DFT results

## Al1 Na1 Se2 (I4/mcm, no. 140)
r²SCAN+rVV10 results
volume: 23 Å³/atom
experiment: Al1 Na1 Se2 (C2/c): volume 24.88 Å³/atom (diffraction)

## Al1 Na1 O4 Si1 (P-6, no. 174)
r²SCAN results
formation energy: -2.8 eV/atom
experiment: Al1 Na1 O4 Si1 (nepheline, P63): formation enthalpy -2105.4 kJ/mol (298 K)

## B2 Ti2 Zn1 (Cmmm, no. 65)
r²SCAN results
density: 5.46 g/cm³
cohesive energy: 5.42 eV/atom
states at Fermi level: 0.28 per eV per atom

## B2 Mg1 O6 Sn1 (R-3c, no. 167)
r²SCAN results
electronic permittivity by r2SCAN: 3.12

## F6 Ni1 Pd1 Rb2 (P4/mmm, no. 123)
r²SCAN linear response, mean field results
mean-field Néel temperature by linear response: 856 K

## LiTl2GaF6 (Fm-3m), compare: mixture
RPBE results
volume in RPBE: 15.89 Å³ per atom
formation energy in RPBE: -2.299 eV per atom

## As1 Ba1 Sb1 Zn1 (P4/nmm, no. 129)
PBE results
density: 5.95 g/cm³
energy above competing phases: 9 meV/atom
cohesive energy: 2.87 eV/atom
states at Fermi level: 0.12 per eV per atom

## Fe5 O6 (P-1, no. 2)
r²SCAN+U results
magnetic moment: 0.0 μB/atom

## Bi1 O2 Tl1 (P4/nmm, no. 129)
r²SCAN+rVV10 results
exfoliation energy: 22.4 meV/Å²

## L12 TaCo3, NSP calculation
r²SCAN results
formation energy: -0.1 eV/atom

## LiCaPb (P-6m2)
PBE results
density: 5.36 g/cm³
energy above competing phases: -22 meV/atom
cohesive energy: 2.63 eV/atom
states at Fermi level: 0.36 per eV per atom

## Cl4 Ta1 (C2/m, no. 12)
r²SCAN results
formation energy: -1.6 eV/atom
experiment: formation enthalpy -1.461 eV/atom (monoclinic, 298 K)

## Pt1 S1 Sn1 (Pca2_1, no. 29)
PBE results
magnetic moment: 0.0 μB/atom

## Sc2CBrCl (P3m1)
diffusion Monte Carlo on cohesion (with LDA's fixed nodes) results
cohesive energy by diffusion Monte Carlo: 5.29 eV per atom

## Ba2 F7 Y1 (P2_1, no. 4)
r²SCAN results
magnetic moment: 0.0 μB/atom

## In1 Mn1 Y1 (Imma, no. 74), double counting: fixed, kelvin: 600
PBEsol+DMFT at 600 K with a fixed double counting, paramagnetic results
paramagnet's gap by DMFT: 0.0 eV
paramagnet's largest lasting local moment along one axis by DMFT: 3.6 μB
largest instantaneous local moment along one axis by DMFT: 3.71 μB